SrSnN2 in R-3m by G0W0 with spin-orbit coupling -> calculated band-gap energy 2.08 eV
ferrous oxide in C2/c by PBE0 -> calculated band-gap energy 2.87 eV
bismuth trichloride in Immm by DD-r2SCANH with spin-orbit coupling -> calculated band-gap energy 2.86 eV
Ruddlesden-Popper Ba3Zr2S7 in I4/mmm by HSE06 -> calculated band-gap energy 1.24 eV; vs experimental value: Ba3Zr2S7 (P42/mnm): band gap 1.28 eV (single crystal, 295 K, photoluminescence peak)
Ca4PdAs2 in Cmmm by HSE06 -> calculated band-gap energy 0.00 eV
Cs2BeInBr5 in I4/mcm by HSE06 -> calculated band-gap energy 4.06 eV
RaTiO3 in P6_3/mmc by HSE06 -> calculated band-gap energy 3.31 eV
Ti6Si2B in P-62m by r²SCAN -> calculated band-gap energy 0.00 eV
Na2Ba2OTe2 in I4/mmm by G0W0 with spin-orbit coupling -> calculated band-gap energy 3.03 eV
RbAuO in I4/mmm by HSE06 -> calculated band-gap energy 2.73 eV
Ba2MgCl6 in P-62m by HSE06 -> calculated band-gap energy 4.84 eV
Tc2Os7C in P63/mmc by r²SCAN -> calculated band-gap energy 0.00 eV
K2(NO3)(N3) in Amm2 by HSE06 -> calculated band-gap energy 2.98 eV
LiTlCdO3 in Imm2 by HSE06 -> calculated band-gap energy 1.04 eV
half-Heusler ScPtSb by HSE06 -> calculated band-gap energy 0.94 eV
Ti3Sb in Cmme by r²SCAN -> calculated band-gap energy 0.00 eV; vs experimental value: Ti3Sb (phase not stated): band gap 0 eV (a metal, no gap)